Calculated properties

formula  space group  case  method  remark  result  experimental value
4-fold vacancy next to a single Sc atom in polar HfO2 (Δμ(O) = −2.6 eV)  -  -  VASP (HSE06 single points, Freysoldt)  -  lattice relaxation energy for the first electron 1.29 eV; optical trap energy of the first electron 3.56 eV  -
Pd3Au/Ru(0001) surface  -  -  RPBE  -  d-band centroid -2.19 eV; energy change of the most favourable swap with the second atomic layer 1.71 eV; height of OH above the scaling line 0.09 eV  -
WSe2:Sb (N_Sb = 10^18.5 cm⁻³, T_growth = 650 °C, anion share = 0.3)  -  -  VASP (PBEsol with hybrid band edges)  -  base-10 logarithm of the hole concentration per cm³ 16.60; base-10 logarithm of the compensating charge per cubic centimeter 15.95; thermodynamic supersaturation 0.703 eV  -
AcThN2  R-3m  -  PBE  -  net magnetization 0.00 μ_B/atom  -
cubic Laves phase SrPd2(100) surface  Fd-3m  -  r²SCAN  -  E_surf 1.06 J m⁻²  -
CaBe2Ge2-type LaNi2As2  -  -  r²SCAN  -  net magnetization 0.00 μ_B/atom  -
Zr2ON2  C2/m  -  r²SCAN  -  atomic volume 12.2 Å^3/atom  -
Rh3Zn2Ge  Cmcm  -  r²SCAN  -  formation enthalpy -0.57 eV/atom  -
Dy2ZrS5  Pnma  -  r²SCAN  -  formation enthalpy -2.19 eV/atom  -
ZrBrCl  P-3m1  -  HSE06+D3  -  calculated band gap 1.17 eV  -
V3SiN(130) surface  Cmcm  -  RPBE  on (130), nearest to Si and V  activation barrier Ea for dissociating gaseous N2 on the surface, calculated with the RPBE functional 0.60 eV; RPBE energy barrier for N2 dissociation from the molecularly adsorbed state 0.86 eV; transition-state energy ETS for dissociative adsorption of N2 with the RPBE functional 0.60 eV; E_ads(dissociated N2, adjacent fragments, RPBE) -1.22 eV  -
beta-uranium disilicide(11-20) surface  -  -  PBE  -  E_surf 1.28 J m⁻²  -
inverse perovskite Ba3PbO  Pm-3m  -  PBE  -  atomic volume 33.6 Å^3/atom  volume 32.54 Å³/atom (diffraction)
BaGa2SiTe6(110) surface  C2/c  -  r²SCAN+rVV10  -  E_surf 0.24 J m⁻²  -
CeHf2W6  P-3m1  treated as non-magnetic  PBE  -  atomic volume 19.1 Å^3/atom  -
CdI  C2/m  -  r²SCAN+rVV10  -  net magnetization 0.00 μ_B/atom  -
K2PO4  C2/m  -  r²SCAN  -  formation enthalpy -2.23 eV/atom  -
Ba3Cu2As2F2  R-3m  -  r²SCAN  -  mass per unit volume 5.74 g/cm3; decomposition energy (negative if stable) 18 meV/atom; cohesive energy per atom 4.36 eV/atom  -
KLiBi2O6  P-31m  -  HSE06+D3  -  calculated direct gap Eg^dir 3.41 eV; mass per unit volume 5.86 g/cm3; decomposition energy (negative if stable) 62 meV/atom  -
IrGa2  Fm-3m  -  r²SCAN  -  atomic volume 16.9 Å^3/atom  IrGa2 (Cmcm): volume 15.32 Å³/atom (diffraction)
SrHf(BO3)2  R-3  -  r²SCAN+rVV10  -  self-trapped hole (STH) binding energy 0.88 eV; single-particle level of the hole polaron measured from the VBM 2.26 eV  -
Pt2CuZn  P4/mmm  -  r²SCAN  -  atomic volume 13.8 Å^3/atom  -
Re4Ga5Si3  P4mm  -  r²SCAN  -  formation enthalpy -0.22 eV/atom  -
Ru2ZrSn  Fm-3m  (111) surface  r²SCAN  -  E_surf 2.60 J m⁻²  -
AlOBr (aluminum oxybromide)  Pca2_1  -  r²SCAN+rVV10  -  formation enthalpy -2.40 eV/atom  -
Si: the Si(001) surface with 1 Hf, 1 N and 1 H added, and 1 Si removed, structure edf215  -  -  Ours   (PBEsol)  -  net change in energy since the start -1.43 eV  -
Sr2ZnSi2O7  P-421m  (001) surface  r²SCAN  -  ionization energy 3.05 eV  -
Pd11Tl5  P4/mmm  -  r²SCAN  -  net magnetization 0.00 μ_B/atom  -
RbCuSe  P6_3/mmc  -  HSE06  -  calculated band gap 1.25 eV  -
BaRuSi  P4/nmm  -  PBE  -  mass per unit volume 5.04 g/cm3; decomposition energy (negative if stable) -25 meV/atom; cohesive energy per atom 4.96 eV/atom; DOS at the Fermi level 0.59 per eV per atom  -
Ge junction formed by driving in Ga from a 30 nm, 3.1×10²⁰ cm⁻³ doped layer into a background of 1×10¹⁶ cm⁻³ As at 750 °C for 0.3 s  -  -  VASP (LDA)  -  active surface doping concentration 29.4 10¹⁹ cm⁻³  -
BaAuP(10-12) surface  P6_3/mmc  -  r²SCAN+rVV10  -  E_surf 0.76 J m⁻²  -